Simulation summary

Q: What does DFT-PBEsol give for TiNiSi<sub>2</sub> (Pmn2<sub>1</sub>, No. 31)?
A: The volume per atom is 12.7 Å3/atom.

Task: estimate the DFT-PBE result for monoclinic CuF<sub>2</sub>.
Answer: volume per atom 12.2 Å3/atom
In the lab, CuF2 (P21/c) shows a volume of 11.57 Å³/atom (diffraction).

Task: estimate the MACE-MPA-0+D3(BJ) (machine-learned potential) result for Zn<sub>3</sub>Tl<sub>3</sub>Al<sub>2</sub>GaO<sub>12</sub> (Cm, No. 8).
Answer: volume per atom 12.2 Å3/atom

Q: What does SevenNet-0 (machine-learned potential) give for ordered Sc<sub>0.5</sub>In<sub>0.5</sub>N (Cm, No. 8)?
A: The volume per atom is 12.3 Å3/atom.

Task: estimate the PET-MAD-S 1.6 (machine-learned potential) result for Pb<sub>3</sub>SeTe<sub>2</sub> (P-3m1, No. 164).
Answer: volume per atom 33.3 Å3/atom

Task: estimate the DFT (LDA) result for ordered CdS<sub>0.5</sub>Te<sub>0.5</sub> (P3m1, No. 156).
Answer: volume per atom 28.4 Å3/atom

Q: What does DFT-PBEsol give for HFeSe<sub>2</sub> (Pnma, No. 62)?
A: The volume per atom is 14.2 Å3/atom.

Q: What does PET-MAD-S 1.6 (machine-learned potential) give for AuCuSn<sub>2</sub> (P-3m1, No. 164)?
A: The volume per atom is 20.7 Å3/atom.

Task: estimate the DFT-r2SCAN result for ThCoPb (P-62m, No. 189).
Answer: volume per atom 21.9 Å3/atom

Task: estimate the DFT-PBE result for ordered Zn<sub>0.75</sub>Cd<sub>0.25</sub>Te<sub>0.5</sub>Se<sub>0.5</sub> (Fmm2, No. 42).
Answer: volume per atom 28.0 Å3/atom

Task: estimate the PET-MAD-S 1.6+D3(BJ) (machine-learned potential) result for Ga<sub>2</sub>AlAsSb<sub>2</sub> (Imm2, No. 44).
Answer: volume per atom 26.5 Å3/atom

Task: estimate the optB88-vdW result for NbMo<sub>2</sub>S<sub>6</sub> (Cm, No. 8).
Answer: volume per atom 18.6 Å3/atom

Task: estimate the DFT-PBE result for ordered ZnS<sub>0.25</sub>Se<sub>0.25</sub>Te<sub>0.5</sub> (Pmm2, No. 25).
Answer: volume per atom 25.5 Å3/atom

Q: What does MACE-MPA-0 (machine-learned potential) give for LaCo<sub>3</sub>Ni<sub>2</sub> (Cmmm, No. 65)?
A: The volume per atom is 14.5 Å3/atom.

Task: estimate the DFT-r2SCAN result for half-Heusler ZrPdSn.
Answer: volume per atom 21.5 Å3/atom
When it is measured, the volume is 21.05 Å³/atom (diffraction).

Task: estimate the PET-MAD-S 1.6+D3(BJ) (machine-learned potential) result for InS (R3m).
Answer: volume per atom 26.2 Å3/atom
Experimentally, InS (Pnnm) has a volume of 23.29 Å³/atom (diffraction).

Q: What does AM05 give for rock-salt RbF (Fm-3m)?
A: The volume per atom is 22.3 Å3/atom.
When it is measured, the volume is 22.43 Å³/atom (diffraction).

Task: estimate the PET-OMat-S (machine-learned potential) result for PtPdSn<sub>8</sub> (C222, No. 21).
Answer: volume per atom 24.9 Å3/atom

Q: What does PET-MAD-S 1.6 (machine-learned potential) give for In6Al (C2/m)?
A: The volume per atom is 24.8 Å3/atom.

Q: What does DFT-PBE give for WSiC<sub>2</sub> (P6<sub>3</sub>mc, No. 186)?
A: The volume per atom is 11.8 Å3/atom.

Task: estimate the SevenNet-0 (machine-learned potential) result for ordered PdSn<sub>0.5</sub>Ge<sub>0.5</sub> (Pmn2<sub>1</sub>, No. 31).
Answer: volume per atom 18.3 Å3/atom

Q: What does DFT-PBEsol give for AlB<sub>4</sub>As<sub>5</sub> (R3m, No. 160)?
A: The volume per atom is 15.2 Å3/atom.

Q: What does PET-OMAD-S (machine-learned potential) give for Zr3SnC4 (P-43m)?
A: The volume per atom is 16.1 Å3/atom.

Q: What does PET-OMAD-S (machine-learned potential) give for TiNbC2 (P2/m)?
A: The volume per atom is 10.5 Å3/atom.